- GdTbZn2As2O2 [P4mm]: r²SCAN cell volume per atom 17 Å3/atom
- InS [R3m]: r²SCAN cell volume per atom 24 Å3/atom; vs lab value: InS (Pnnm): volume 23.29 Å³/atom (diffraction)
- NaBa2TcH6 [Fm-3m]: r²SCAN cell volume per atom 14 Å3/atom
- NaTm(CO3)2 [C2/c]: r²SCAN cell volume per atom 12 Å3/atom
- Cs4BaU3S12 [Im-3m]: r2SCAN+rVV10 cell volume per atom 30 Å3/atom
- CaUP2 [R-3m]: r²SCAN cell volume per atom 24 Å3/atom
- ZnCo(TeO3)Br2 [Pccn]: r2SCAN+U+rVV10 cell volume per atom 20 Å3/atom
- ScMg2Zr2 [I4/mmm]: r²SCAN cell volume per atom 23 Å3/atom
- Ag6InF12 [R-3]: r²SCAN cell volume per atom 15 Å3/atom
- Y2Pd14B5 [I4_1/amd]: r²SCAN cell volume per atom 14 Å3/atom; vs lab value: volume 14.13 Å³/atom (diffraction)
- Ca5Au [Pnma]: r²SCAN cell volume per atom 37 Å3/atom
- Ti3Si [P63/mmc]: r²SCAN cell volume per atom 15 Å3/atom
- C14H12N2O6Zn [C2/c]: r2SCAN+rVV10 cell volume per atom 9 Å3/atom
- Tl3La2TbS6 [C2/m]: r2SCAN+rVV10 cell volume per atom 28 Å3/atom
- KLiMn2Si4O12 [C2/m]: r2SCAN+U cell volume per atom 12 Å3/atom; vs lab value: volume 11.74 Å³/atom (diffraction)
- Mg5Rh2 [R-3m]: r²SCAN cell volume per atom 17 Å3/atom; vs lab value: Mg5Rh2 (P63/mmc): volume 18.09 Å³/atom (diffraction)
- Sc3Co7Ga2 [R-3m]: r²SCAN cell volume per atom 14 Å3/atom
- Hf2AuB2 [Cmmm]: r²SCAN cell volume per atom 14 Å3/atom
- AgNiTc2O8 [C2/m]: r2SCAN+U cell volume per atom 14 Å3/atom
- CrIr8 [I4/mmm]: r²SCAN cell volume per atom 14 Å3/atom
- IrPdSi2 [Pmc2_1]: r²SCAN cell volume per atom 15 Å3/atom
- RbYFeBr6 [C2]: r2SCAN+U+rVV10 cell volume per atom 35 Å3/atom
- Ag2SbSe3 [Cmc2_1]: r2SCAN+rVV10 cell volume per atom 28 Å3/atom
- MnIn2SnO6 [R-3]: r2SCAN+U cell volume per atom 13 Å3/atom